{"formula": "Hf2CrN3", "sg": "P-3m1", "xc": "revPBE", "remark": "not the ground state", "net magnetization [μB per atom]": 0.3}
{"formula": "ScWAs2", "sg": "#187", "case": "7.5 GPa", "xc": "optB88-vdW", "density of states N(E) averaged over approximately EF ± 0.2 eV [states/eV per atom]": 0.648}
{"formula": "Cu2InGaO4", "sg": "#10", "case": "uniaxial strain ∥ [100]: -3%, transverse dimensions constant", "xc": "PBEsol+D3(BJ)", "conduction-band effective mass [m_0]": 0.50}
{"formula": "Zn3O2S", "sg": "#44", "xc": "HSE06@PBE", "computed energy band gap [eV]": 1.6}
{"formula": "Ti3MoN2", "sg": "#44", "case": "under uniaxial strain of +0.75% in the [010] direction", "xc": "r²SCAN", "computed energy band gap [eV]": 0.0}
{"formula": "ZrN", "sg": "P63/mmc", "xc": "GGA-PBEsol", "density of states N(E) averaged over approximately EF ± 0.2 eV [states/eV per atom]": 0.344, "mean Fermi speed [10⁵ m/s]": 5.690}
{"formula": "ordered WSe1.5Te0.5", "sg": "#156", "case": "2 GPa", "xc": "DFT-LDA", "conduction-band effective mass [m_0]": 0.44}
{"formula": "Li2ScTaS4", "sg": "#10", "xc": "GGA-PBE", "density of states N(E) averaged over approximately EF ± 0.2 eV [states/eV per atom]": 0.343}
{"formula": "cubic perovskite potassium bismuthate", "sg": "#221", "xc": "GGA-PBE", "formation enthalpy [eV/atom]": -1.1}
{"formula": "ordered Sn0.625Ge0.375O", "sg": "#99", "case": "P4mm atomic arrangement with 33% mixed pairs", "xc": "rVV10", "formation enthalpy [eV/atom]": -1.3}
{"formula": "PbCaTiSnO6", "sg": "F-43m", "xc": "SevenNet-0 (machine-learned potential)", "volume per atom [Å3/atom]": 13}
{"formula": "A15 Ta3Sb", "xc": "GGA-PBE", "density of states N(E) averaged over approximately EF ± 0.2 eV [states/eV per atom]": 0.366}
{"formula": "Hf3Ti5Si8", "sg": "Pmm2", "xc": "WC", "density of states N(E) averaged over approximately EF ± 0.4 eV [states/eV per atom]": 0.534}
{"formula": "Hf3GeO8", "sg": "#65", "xc": "r²SCAN", "computed Eg^dir [eV]": 1.940}
{"formula": "FePt3", "sg": "#123", "case": "(001) biaxial strain, ε = +1.5%", "xc": "CHGNet 0.3.0 (machine-learned potential)", "E_strained − E_unstrained [meV/atom]": 2.515, "direction-averaged in-plane stress σip (positive for tension) [GPa]": 1.683}
{"formula": "Sr2RuSnO6", "sg": "#12", "case": "uniaxial strain ∥ [001]: +3%, transverse dimensions constant", "xc": "SevenNet-l3i5 (machine-learned potential)", "E_strained − E_unstrained [meV/atom]": 9.730, "σ_uniaxial (tensile > 0) [GPa]": 7.667}
{"formula": "Hf2NbTi2C5", "sg": "Imm2", "case": "-1% biaxial strain in the (001) plane", "xc": "r²SCAN", "maximum distance from C to its first-shell neighbors [angstrom]": 2.304, "relative change in the (001) interplanar spacing [%]": 0.491}
{"formula": "2H β-gallium selenide", "xc": "DFT-LDA", "Voigt–Reuss–Hill shear modulus [GPa]": 22.44, "Hill Young's modulus EH [GPa]": 56.59, "stiffness matrix element C11 [GPa]": 102.8, "stiffness matrix element C12 [GPa]": 28.64, "stiffness matrix element C13 [GPa]": 16.47}
{"formula": "Hg2SnSe4", "sg": "#82", "case": "(001) biaxial strain, ε = -3%", "xc": "DFT-LDA", "E_strained − E_unstrained [meV/atom]": 9.401, "direction-averaged in-plane stress σip (positive for tension) [GPa]": -1.942}
{"formula": "rock-salt ScN", "sg": "Fm-3m", "case": "-1.5% biaxial strain in the (001) plane", "xc": "PET-OMat-S (machine-learned potential)", "volume per atom [Å3/atom]": 11, "expt.": "unstrained ScN (Fm-3m): volume 11.39 Å³/atom (diffraction)"}
{"formula": "HfPtS4", "sg": "P2/m", "xc": "rev-vdW-DF2", "conduction-band effective mass [m_0]": 0.45}
{"formula": "PdTaNbSe6", "sg": "#8", "case": "(001) biaxial strain, ε = -1.5%", "xc": "rVV10", "volume per atom [Å3/atom]": 22}
{"formula": "AuAlC2O6", "sg": "R-3", "xc": "GW (G₀W₀@PBEsol)", "computed energy band gap [eV]": 3.6}
{"formula": "ordered Si0.25Ge0.75O2", "sg": "#25", "xc": "SevenNet-l3i5 (machine-learned potential)", "formation enthalpy [eV/atom]": -1.8}
{"formula": "Ge2N2O", "sg": "#36", "xc": "GGA-PBEsol", "computed energy band gap [eV]": 2.8}
{"formula": "HfCo2Si", "sg": "#123", "case": "under uniaxial strain of +0.5% in the [110] direction", "xc": "GGA-PBEsol", "average transverse strain [%]": -0.161}
{"formula": "Ta3VO8", "sg": "#10", "xc": "r²SCAN", "net magnetization [μB per atom]": 0.3}
{"formula": "Zn4VN4", "sg": "#215", "case": "2.5 GPa", "xc": "GGA-PBEsol", "net magnetization [μB per atom]": 0.1}
{"formula": "Ta2Mo", "sg": "#164", "case": "using the W2Mo cell parameters", "xc": "GGA-PBE", "density of states N(E) averaged over approximately EF ± 0.2 eV [states/eV per atom]": 0.853, "mean Fermi speed [10⁵ m/s]": 4.873}
{"formula": "B1 rubidium fluoride", "xc": "DFT-LDA", "volume per atom [Å3/atom]": 20, "expt.": "volume 22.43 Å³/atom (diffraction)"}
{"formula": "GeSb2Se4", "sg": "I-4m2", "xc": "PET-OMat-S (machine-learned potential)", "volume per atom [Å3/atom]": 27}
{"formula": "In2Ga3AlN6", "sg": "#8", "case": "(001) biaxial strain, ε = +3%", "xc": "GGA-PBEsol", "unit-cell edge length a [angstrom]": 12.43, "lattice constant b [angstrom]": 3.372, "unit-cell edge length c [angstrom]": 7.687, "ρ [g/cm^3]": 5.885, "mean nearest-neighbour distance [angstrom]": 1.977, "d_min(Ga–first shell) [angstrom]": 1.932}